formula	space group	system	theory	result	expt.
BiThO<sub>3</sub>(IO<sub>3</sub>)	Pc, monoclinic	-	r2SCAN+D4	min ω<sub>opt</sub>(Γ) 61 cm-1; highest Γ-point phonon frequency including LO–TO splitting 803 cm-1; smallest eigenvalue of the total (electronic + ionic) static dielectric tensor 14.23	-
Na<sub>4</sub>P<sub>2</sub>S<sub>6</sub>	C2/m, monoclinic	-	r2SCAN	D<sub>calc</sub> 2.11 g/cm^3; energy above the lowest-energy combination of other phases -51 meV per atom; cohesive energy (E<sub>coh</sub>) 3.41 eV per atom	-
BPS<sub>4</sub>	I222, orthorhombic	-	HSE06	calculated band gap E<sub>g</sub> 3.1 eV	BPS4 (alloy, Ibam): band gap = 3.3 eV (UV-vis-NIR spectroscopy)
LiGd2S3	C2/c	-	r2SCAN	D<sub>calc</sub> 5.45 g/cm^3; energy above the lowest-energy combination of other phases 15 meV per atom; cohesive energy (E<sub>coh</sub>) 5.22 eV per atom; D(E<sub>F</sub>) 0.29 per eV per atom	-
CsHTe	P4/nmm, tetragonal	-	r2SCAN+rVV10	mean atomic volume 34 Å3/atom	-
Zr<sub>2</sub>HS<sub>3</sub>Cl<sub>3</sub>	Cm, monoclinic	-	GW (G0W0@r2SCAN)	calculated band gap E<sub>g</sub> 3.8 eV	-
NaLi<sub>2</sub>Cl<sub>3</sub>	Cmc2<sub>1</sub>, orthorhombic	-	HSE06	calculated E<sub>g</sub> (direct) 6.65 eV	-
NaIrCdH<sub>6</sub>	F-43m, cubic	-	DD-r2SCANH with spin-orbit coupling	calculated band gap E<sub>g</sub> 5.3 eV	-
Ba<sub>2</sub>CaI<sub>3</sub>Br<sub>3</sub>	P-62m, hexagonal	-	r2SCAN+rVV10	static relative permittivity 12	-
PtGeS	Pca2<sub>1</sub>, orthorhombic	-	r2SCAN+rVV10	heavier-carrier mean m* 0.42 m_0	-
KSbO<sub>3</sub>	R-3, rhombohedral	-	HSE06	calculated band gap E<sub>g</sub> 4.6 eV	-
Rb<sub>2</sub>AgScF<sub>6</sub>	R-3, rhombohedral	-	HSE06	calculated band gap E<sub>g</sub> 5.3 eV	-
MgAu<sub>2</sub>P<sub>4</sub>	I4<sub>1</sub>/a, tetragonal	-	r2SCAN	calculated E<sub>g</sub> (direct) 0.69 eV	-
AgIBr	P-1	wavelength: 700, thickness: 10	r2SCAN, from the optical spectrum	plasma frequency ω<sub>p</sub> of the free electrons 3.51 eV	-
Be(OH)F	Cc, monoclinic	-	r2SCAN	D<sub>calc</sub> 2.14 g/cm^3; energy above the lowest-energy combination of other phases -19 meV per atom	-
K2PdH2	Fdd2	-	PBE0	PBE0 band gap 2.93 eV	-